Calculated properties

Compound; Symmetry; System; Functional; Remark; Result; expt.
2H-NbS2; -; -; GFN1-xTB (tight binding); doubtful: it relaxed to a cell whose proportions differ from the given one's by over 8%; near-Fermi-level density of states (DOS, window half-width ≈ 0.4 eV) 0.988 states/eV per atom; -
CsRbTeSe4; #8; neutral Te-on-Se antisite (Te_Se) (site 2 of 2), 28 atoms per supercell, pure elements as reference; r²SCAN; -; E_f 0.20 eV; -
AuPS4; #82; (100) face, 16.4 Å thick layer; vdW-DF-cx; -; EA 5.50 eV; -
Al2SeS; #187; neutral Se self-interstitial (Se_i), 32-atom simulation cell; PBE+D3(BJ); -; "theoretical largest spacing between adjacent energy levels near the Fermi level 1.070 eV; theoretical E_gap (HOMO-LUMO) 1.070 eV"; -
LaB5P; #99; (110) face, 5.9 Å thick layer; GGA-PBE; -; specific surface energy 1.94 J m-2; -
Ga; -; (0001)-oriented slab, thickness: approx. 12 Å; r2SCAN+D4; -; near-Fermi-level density of states (DOS, window half-width ≈ 0.2 eV) 0.440 states/eV per atom; -
rock-salt MgSe; Fm-3m; (110) surface, 7.8 Å film; LDA; doubtful: it includes the strain energy of another functional's geometry; specific surface energy 0.83 J m-2; -
Hg2ZnTeS2; #8; neutral Te-on-Zn antisite (Te_Zn), 30-atom simulation cell; r²SCAN; -; largest atomic shift in the host crystal 0.576 angstrom; -
palladium nickel germanide (PdNiGe); #129; (100) face, 9.1 Å thick layer; GGA-PBE; -; specific surface energy 1.43 J m-2; -
CSi2N4; P21/m; -; GGA-PBE; doubtful: it includes the strain energy of another functional's geometry; formation energy -0.40 eV/atom; -
Bi2Cl5F; I4/mmm; -; GGA-PBE; -; average volume per atom 37.4 Å³ per atom; -
titanium molybdenum nitride (TiMoN2); #164; (10-10) face, 4.9 Å thick layer; GGA-PBEsol; -; "average nearest-neighbor distance ⟨d_NN⟩ 2.032 angstrom; slab thickness between the outermost nuclei 3.647 angstrom; minimum distance between any two atoms 1.952 angstrom"; -
W-Mo-Al compound WMoAl10; #149; Pb substituting for Al (Pb_Al) (site 3 of 5), 1/30 substitution; GGA-PBE; -; near-Fermi-level density of states (DOS, window half-width ≈ 0.4 eV) 0.200 states/eV per atom; -
WMoO6; Pm; sheet, 2 layers; LDA; doubtful; EA 7.35 eV; -
wurtzite InSb; P63mc; (10-10) surface, 4.0 Å film; r²SCAN; -; ionization potential (IP) 5.00 eV; InSb (F-43m): ionisation energy 4.8 eV (photoemission threshold)
Sn2GeSe6; #12; neutral Ge-on-Se antisite (Ge_Se) (next to 1 Ge and 2 Sn), 27 atoms per supercell, pure elements as reference; PBE+D3(BJ); -; E_f 0.34 eV; -
beta-Si3N4; P63/m; (0001) surface, 7.3 Å film; r²SCAN; -; ionization potential (IP) 5.95 eV; -
zinc phosphide (ZnP2); #92; (001) face, 9.2 Å thick layer; GGA-PBEsol; -; EA 3.68 eV; -
Pb2TeS; #166; -1.5% biaxial epitaxial strain on (0001), i.e. {111} referred to the cubic parent cell; GGA-PBE; -; "a 4.371 angstrom; c-axis length 22.13 angstrom"; -
gallium aluminum arsenide (Ga2AlAs3); #156; -; HSE06; -; theoretical band gap 1.36 eV; -
CuI; P3m1; sheet, 4 layers; PBE+D3(BJ); -; cleavage energy 0.34 J m-2; -
Ge2Sb2Se5; Cm; (010) surface, 8.4 Å film; GGA-PBE; doubtful: the gap is so narrow that the bands may be crossed or inverted; theoretical band gap 0.06 eV; -
β-MoB2; #166; O substituting for B (O_B) (site 1 of 2), 1/16 substitution; SCAN; -; near-Fermi-level density of states (DOS, window half-width ≈ 0.4 eV) 0.297 states/eV per atom; -
Ag-Cd compound AgCd; #166; -; LDA; -; average volume per atom 17.4 Å³ per atom; AgCd (Pm-3m): volume 18.46 Å³/atom (diffraction)